Simulation summary

Calculations on the (001) surface of Ti2CrN3 (Immm) (13.2 Å film) with PET-OMat-S (machine-learned potential) yield a surface energy σ of 2.35 J/m^2.
With DFT (LDA), we obtain for a C14 CrBe2(10-10) slab (10.9 Å slab) (remark: doubtful) a N(E) within ~0.2 eV of E_F of 0.502 states/eV per atom.
With PET-OMat-S (machine-learned potential), we obtain for PdNiGeSi (Pm, #6) an E_f of -0.37 eV per atom.
With SevenNet-0 (machine-learned potential), we obtain for AlLaO3 (I4/mcm, #140) a volume of 11.1 A^3/atom. Experiment gives AlLaO3 (Pm-3m) a volume of 11.08 Å³/atom (diffraction).
Calculations on a MgO(110) slab (6.0 Å slab) with DFT (LDA) (remark: doubtful: it includes the strain energy of another functional's geometry) yield a surface energy σ of 2.41 J/m^2. When MgO (Fm-3m) is measured, the mean surface energy is 1 J/m² (298 K, in vacuum or inert gas).
With DFT (PBEsol), we obtain for a neutral Ga vacancy in GaAl2P2Sb (P3m1) (24-atom cell, from the pure elements) (remark: doubtful) a defect formation energy of 3.22 eV.
With MACE-MPA-0 (machine-learned potential), we obtain for Sb replacing Sn (Sb_Sn) in SnSi2O6 (C2, #5) (sublattice concentration 1/4) a substitution energy of 1.27 eV.
With DFT (PBEsol), we obtain for Ca substituting for Sr in SrYCoO4 (I4mm) (1 in 5) a N(E) within ~0.4 eV of E_F of 0.271 states/eV per atom.
Calculations on Ga2In2Se3Te (P3m1, #156) with PBE+D3(BJ) (remark: doubtful) yield a C44 of 9.26 GPa and a ν_VRH of 0.297.
Calculations on a (110)-cut slab of GaLiNaH2 (thickness t ≈ 8 Å (ordered-cell indices), Ag substitution at the outermost Na sites) with DFT (PBE) yield an electron work function of 3.36 eV.
Calculations on a neutral Ge vacancy (V_Ge) (site 1 of 3) in SiGe (P3m1, #156) (biaxial ε_∥ = +1.5% in (0001) ({111} in cubic indices), 24 atoms/cell, Ge-rich chemical potentials) with DFT (PBE) (remark: doubtful: it includes the strain energy of another functional's geometry) yield a defect formation energy of 2.99 eV.
With PET-MAD-S 1.6 (machine-learned potential), we obtain for Ti2WNbO8 (Cm, #8) an isotropic shear modulus μ (Hill approximation) of 54.12 GPa, a VRH Young's modulus of 145.9 GPa, a highest Γ-point phonon frequency of the simulation cell of 856.9 cm⁻¹, a ν_VRH of 0.348, an isotropic aggregate V_P of 6.458 km s⁻¹ and a transverse wave speed c_T in a polycrystalline solid of 3.117 km s⁻¹.